Q: What does DFT (r2SCAN) give for C14 NbCo$_{2}$?
A: The average volume per atom is 13.1 Å³/atom.
In the lab, NbCo2 (Fd-3m) shows a volume of 12.95 Å³/atom (diffraction).

Task: estimate the DFT (r2SCAN) result for Ti$_{6}$GaC$_{3}$ (space group P2$_{1}$/m, no. 11).
Answer: theoretical band gap E$_{g}$ 0.00 eV

Task: estimate the r2SCAN+rVV10 shifted to the HSE06 gap result for CsAcMnS$_{4}$ (space group P2$_{1}$/m, no. 11).
Answer: n(0) 2.42, high-frequency dielectric constant ε$_{∞}$ 5.84, n(589 nm) 2.80, long-wavelength birefringence 0.280, Δn at 589 nm 0.554 and energy at which direct absorption first reaches 1 per micrometre 1.34 eV

Q: What does r2SCAN shifted to the HSE06 gap + spin-orbit coupling give for Bi(HSeO$_{3}$)(SeO$_{3}$) (space group Cmc2$_{1}$, no. 36)?
A: The refractive index n$_{a}$ at 589 nm is 2.01, the n$_{b}$(589 nm) is 1.85 and the refractive index n in the crystallographic c direction at λ = 589 nm is 1.91.

Q: What does DFT (r2SCAN) give for the 119Sn Mössbauer parameters of Ba$_{3}$Ir$_{4}$Sn$_{4}$ (space group I$\bar{4}$3m, no. 217)?
A: The Sn isomer shift relative to CaSnO$_{3}$ or SnO$_{2}$ is 1.78 mm/s, the electric quadrupole splitting at the tin nucleus is 1.26 mm/s, the zz component of the Sn electric-field-gradient tensor in its principal axis system is -15.2 ×10²¹ V/m² and the η$_{Q}$(Sn) is 0.00.

Q: What does hybrid DFT (HSE06) give for SrAgAs (space group I4$_{1}$md, no. 109)?
A: The theoretical smallest direct gap is 0.61 eV, the bandgap calculated with spin–orbit coupling (SOC) is 0.33 eV and the theoretical spin-orbit-corrected direct band-gap energy is 0.60 eV.

Task: estimate the DFT (r2SCAN) result for TaMo$_{9}$ (space group P2$_{1}$/m, no. 11).
Answer: distance between nearest molybdenum atoms 2.70 Å and shortest Ta–Mo bond length 2.76 Å

Q: What does r2SCAN+rVV10 give for KAgZrTe$_{3}$ (space group P2$_{1}$/m, no. 11)?
A: The mean Bader basin volume V$_{Bader}$ of K is 21.7 Å³, the mean Bader basin volume V$_{Bader}$ of Ag is 21.3 Å³, the mean Bader basin volume V$_{Bader}$ of Zr is 15.1 Å³ and the mean Bader basin volume V$_{Bader}$ of Te is 41.8 Å³.